Calculated properties

According to TASK, SnGeC2 (Cm) (ε_biax = +1% in the (001) plane) has a directionally averaged hole effective mass (harmonic mean) of 0.352 m0. According to PBE, Lu3AlO6 (Pm) (remark: doubtful) has a directionally averaged hole effective mass (harmonic mean) of 1.430 m0. At the PBE level, Al7As4Sb3 (R3m) shows a directionally averaged hole effective mass (harmonic mean) of 0.245 m0. According to PBEsol, La2ScAlO6 (I4/m) (+1.6% biaxial strain parallel to (001), zero out-of-plane strain) has a directionally averaged hole effective mass (harmonic mean) of 1.062 m0, an E_strain of 6.742 meV per atom and a mean in-plane stress σ∥ (positive = tensile) of 5.843 GPa. According to PBEsol, TiSiO4 (P-6m2) (remark: doubtful) has a directionally averaged hole effective mass (harmonic mean) of 1.659 m0. At the PBE level, La2PbSnO6 (R-3) shows a directionally averaged hole effective mass (harmonic mean) of 1.758 m0. At the PBEsol level, LaYAl2O6 (Fm-3m) shows a directionally averaged hole effective mass (harmonic mean) of 0.783 m0. At the LAK level, Hf2Ge3O10 (C2/m) (remark: doubtful) shows a directionally averaged hole effective mass (harmonic mean) of 1.105 m0. At the LDA level, PbZnO2 (P4mm) (remark: doubtful) shows a directionally averaged hole effective mass (harmonic mean) of 0.823 m0. According to GLLB-SC, Li4SiGeO6 (Cm) (uniaxially strained by +2.4% along [001], zero transverse strain) (remark: doubtful: the differences between the cells may be largely numerical noise or rounding) has a directionally averaged hole effective mass (harmonic mean) of 4.072 m0. According to WC, LiBeAs (P4/nmm) has a directionally averaged hole effective mass (harmonic mean) of 0.281 m0. At the PBEsol level, TiO2(B) (C2/m) (+2.4% uniaxial strain along [010]) shows a directionally averaged hole effective mass (harmonic mean) of 3.407 m0. In the lab, unstrained TiO2 (anatase, I41/amd) shows a hole mass of 0.8 m_e. According to BLYP, Sr2GeTiO6 (P-3m1) has a directionally averaged hole effective mass (harmonic mean) of 1.794 m0. According to PBEsol, Sr2Si (Pnma) (remark: doubtful: the gap is so narrow that the bands may be inverted) has a directionally averaged hole effective mass (harmonic mean) of 0.188 m0. At the PBEsol level, Ba2ZrTiO6 (P4/mmm) (sheared by +2.25% between the [001] and [100] axes) (remark: doubtful) shows a directionally averaged hole effective mass (harmonic mean) of 1.266 m0. At the AM05 level, wurtzite ZnS (P63mc) shows a directionally averaged hole effective mass (harmonic mean) of 0.432 m0. When ZnS (P63mc) is measured, the hole mass is 0.49 m_e (in the basal plane, top). According to PBEsol, GeSiO4 (P21/c) (uniaxial [001] strain of +2.25%) has a directionally averaged hole effective mass (harmonic mean) of 1.324 m0, an E_strain of 4.095 meV per atom and a uniaxial stress σ (positive in tension) of 7.106 GPa. According to LDA, Rb2KAsF6 (Fm-3m) (sheared by +0.75% between the [001] and [110] axes) (remark: doubtful) has a directionally averaged hole effective mass (harmonic mean) of 1.862 m0. At the optB88-vdW level, CuTaS3 (Pnma) (-1% biaxial strain in the (001) plane) (remark: doubtful: the gap is so narrow that the bands may be inverted) shows a directionally averaged hole effective mass (harmonic mean) of 1.438 m0. According to PBEsol, Al2PAs (P3m1) (-4.5% biaxial strain in the (11-20) plane, other dimensions held) has a directionally averaged hole effective mass (harmonic mean) of 0.404 m0, an E_strain of 56.16 meV per atom and a mean in-plane stress σ∥ (positive = tensile) of -9.841 GPa. At the LDA level, InAlN2 (Cm) (-1.5% uniaxial strain along [100]) shows a directionally averaged hole effective mass (harmonic mean) of 0.427 m0, an E_strain of 2.090 meV per atom and a uniaxial stress σ (positive in tension) of -3.315 GPa. At the PBEsol level, Li2GeMoO6 (R-3) shows a directionally averaged hole effective mass (harmonic mean) of 1.914 m0. According to PBE+D3, cubic RbZnF3 (ε_biax = +2% in the (110) plane) (remark: doubtful) has a directionally averaged hole effective mass (harmonic mean) of 1.210 m0. At the r2SCAN level, InScAlN3 (P3m1) (remark: doubtful) shows a directionally averaged hole effective mass (harmonic mean) of 0.695 m0.